DFT results

HSEsol run on monoclinic Mn1 Pt2 Se6 (space group C2/m) finished: net moment = 0.33 μB/atom
MACE-MPA-0 (machine-learned potential) run on trigonal In6 Mg1 Sn2 (space group P-3m1), (11-20) surface plane, 10.3 Å film finished: surface energy = 0.29 J/m2
DFT (PBEsol) run on orthorhombic Cu5 P2 (space group Ibam) finished: volume = 12.1 Å³/atom
r2SCAN meta-GGA run on hexagonal Bi2 Ge3 O9 (space group P63/m), point defect In(Ge), 1 in 6 finished: substitution energy = 2.87 eV
r2SCAN meta-GGA run on tetragonal Al1 La14 Y1 (space group P4/mmm), point defect V(La)^0 (site 3 of 5), 32-atom cell finished: density of states within about 0.4 eV of the Fermi level = 1.488 states/eV per atom
DFT (PBEsol) run on rhombohedral P4 Sn3 (space group R-3m), (11-20) surface plane, 4.1 Å film finished: surface energy = 0.47 J/m2
HSE06+D3(BJ) run on RhSb3S8 (space group R-3m) (remark: doubtful: it includes the strain energy of another functional's geometry) finished: energy of formation = -0.35 eV/atom
r2SCAN+rVV10 run on monoclinic Al3 Co1 Ni3 Pt1 (space group Pm), point defect V(Al)^0 (site 2 of 3), 24-atom cell, from the pure elements finished: defect formation energy = 3.27 eV
HLE17 run on fergusonite YNbO4, point defect As(Nb), 1 in 4 finished: theoretical widest gap near the Fermi level = 4.126 eV, theoretical gap between filled and empty levels = 4.126 eV; vs experiment: undoped YNbO4 (C2/c): band gap = 4.4 eV (transmittance)
r2SCAN meta-GGA run on Ca8BiAs3O2 (space group Amm2) finished: density = 3.918 g/cm³, mean distance to the nearest neighbour = 2.619 Å, lattice constant a = 6.491 Å, lattice constant b = 6.490 Å, lattice constant c = 15.83 Å, mean distance from Bi to its 9 nearest neighbours = 3.262 Å
HISS+SOC run on trigonal As1 In4 P1 Sb2 (space group P3m1) finished: theoretical band gap = 0.16 eV
r2SCAN meta-GGA run on triclinic F12 Ni1 V2 (space group P-1), point defect Vac(F)^0 (site 3 of 6), 45-atom cell, from the pure elements (remark: doubtful: it includes the strain energy of another functional's geometry) finished: defect formation energy = 2.98 eV
DFT (PBEsol) run on Rb1 S2 Sc1, (11-20)-oriented film, about 10 Å thick, with K for the outermost Rb finished: mean distance to the nearest neighbour = 2.673 Å, height between the outermost atoms = 8.291 Å, distance from a replaced site to the nearest atom of the rest of the film = 3.384 Å
r2SCAN meta-GGA run on MgCdZnSe3 (space group Imm2), (010) surface, 4.2 Å film finished: surface energy = 0.36 J/m2
HISS run on cubic Cs2 F6 Fe1 Rb1 (space group Fm-3m), (110) surface plane, 13.0 Å film (remark: doubtful: it includes the strain energy of another functional's geometry) finished: surface energy = 0.29 J/m2
WC run on CaCoSi (space group P4/nmm), Au substituting for Co, 1 in 8 finished: density of states within about 0.4 eV of the Fermi level = 0.645 states/eV per atom
optPBE-vdW run on orthorhombic Ge2 Pt5 Si3 Ti5 (space group Imm2) finished: theoretical widest gap near the Fermi level = 0.914 eV, theoretical gap between filled and empty levels = 0.914 eV
HSE06 hybrid DFT run on monoclinic Bi4 Ti1 (space group C2/c), point defect Hf(Ti), 1 in 6 finished: substitution energy = 0.22 eV
r2SCAN meta-GGA run on orthorhombic Co1 Ni10 Pd1 (space group Imm2), point defect V(Ni)^0 (site 4 of 7), 36-atom cell finished: density of states within about 0.4 eV of the Fermi level = 1.263 states/eV per atom, spin polarisation near the Fermi level = -76.46 %, net spin moment of the cell = 28.13 μB, largest spin moment on one atom = 2.087 μB
HSE06 hybrid DFT run on Ni2CuAl4 (space group Amm2), (010) surface, 4.1 Å film finished: density of states within about 0.2 eV of the Fermi level = 0.409 states/eV per atom
SOGGA run on tetragonal Bi1 Zr8 (space group I4/mmm), (001) surface plane, 4.2 Å film (remark: doubtful) finished: density of states within about 0.2 eV of the Fermi level = 1.039 states/eV per atom
r2SCAN meta-GGA run on Sc2Hf3N4 (space group P-3m1), (10-10) surface, 5.5 Å film finished: density of states within about 0.2 eV of the Fermi level = 0.583 states/eV per atom
PET-OMAD-S (machine-learned potential) run on cubic P1 Pt1 S1 (space group P213), point defect Br(S), 1 in 16 finished: substitution energy = 1.54 eV
HSE06 hybrid DFT run on trigonal Pd1 Pt1 Sb2 (space group P-3m1) finished: theoretical band gap = 0.00 eV
HSE06 hybrid DFT run on Pd4P (space group I41/a) finished: density of states within about 0.2 eV of the Fermi level = 0.309 states/eV per atom
r2SCAN meta-GGA run on hexagonal As1 K1 Rb2 (space group P63/mmc), (0001) surface plane, 10.7 Å film finished: ionization energy = 1.91 eV
AM05 run on Co7Ni5 (space group Pmm2) finished: density of states within about 0.4 eV of the Fermi level = 1.194 states/eV per atom, spin polarisation near the Fermi level = -62.67 %, largest spin moment on one atom = 1.632 μB
DFT (PBEsol) run on BaVAs2O8 (space group C2/m), (100) surface, 8.2 Å film finished: theoretical band gap = 0.39 eV
DFT (PBEsol) run on hexagonal Br3 Cs1 Ni1 (space group P63/mmc), (11-20) surface plane, 11.1 Å film finished: ionization energy = 4.97 eV
r2SCAN meta-GGA run on rhombohedral C4 Ti2 V1 W1 (space group R-3m) finished: lattice constant a = 3.024 Å, lattice constant c = 29.85 Å
HSE06 hybrid DFT run on BaCrO4 (space group Pnma), W substituting for Cr, 1 in 8 finished: theoretical widest gap near the Fermi level = 4.577 eV, theoretical gap between filled and empty levels = 4.577 eV; vs experiment: undoped BaCrO4 (Pnma): band gap = 2.6 eV
DFT (PBEsol) run on monoclinic Al1 Ta6 W5 (space group C2/m), point defect Cr(W) (site 3 of 3), 1 in 10 finished: density of states within about 0.4 eV of the Fermi level = 0.678 states/eV per atom